Within DFT (r2SCAN), the CaFe2As2 (103) surface in I4/mmm, #139 is found to have an electron work function of 3.99 eV. Experimentally, CaFe2As2 (122-type iron arsenide, I4/mmm) has a work function of 2.7 eV ((001) face, photoemission spectroscopy).